According to PBEsol, S substituting for N (next to 1 Ge and 2 Si) in GeSi5N8 (I-4) (12.5% S) has a length of lattice vector c of 6.884 Å, an avg. dopant–NN distance (3 neighbors) of 2.182 Å and a lattice volume change on a per-atom basis of 9.199 %.
According to PBEsol, substitutional Te on the Sb site (Te(Sb)) in In3P2Sb (P3m1) (biaxially strained by +2% in the (0001) plane ({111} in cubic notation), substituted fraction 1/4) (remark: doubtful) has a length of lattice vector c of 10.54 Å.
According to PBE+D3(BJ), ZrS3 (P21/m) (remark: doubtful) has a length of lattice vector c of 8.891 Å. Experiment gives ZrS3 (P21/m) a = 5.124, b = 3.624, c = 8.98 Å (diffraction, on the paper's own axes).
According to PBEsol, substitutional Si on the P site (Si(P)) (next to 2 Al and 2 In) in InGaAlP3 (Imm2) (1/15 substitution) (remark: doubtful) has a length of lattice vector c of 16.97 Å.